Simulation summary

Crystal; Symmetry; Case; Theory; Calculated E_g^dir [eV]; measured
KSbSe2; P-1; on the r2SCAN+rVV10 structure; PBE0; 2.77; -
galena (PbS); Fm-3m; on the r2SCAN+rVV10 structure; DD-r²SCANH; 0.86; smallest direct gap = 0.41 eV (rocksalt, 300 K)
Ag3CuS2; #141; -; r²SCAN+D4; 0.36; band gap = 1.05 eV (tetragonal, 298 K, direct, approximate value)
β-CdO3Te; -; -; HSEsol; 3.90; -
antifluorite K2Se; -; on the r2SCAN+rVV10 structure; QSGW with the vertex; 4.47; -
Ge2Na2Se6Zn; #140; on the r2SCAN+rVV10 structure; DD-r²SCANH with spin-orbit coupling; 2.80; -
OsSb2; #58; -; LAK; 1.04; -
I6TeTl2; #14; -; rev-vdW-DF2; 1.53; optical gap = 1.47 eV (optical)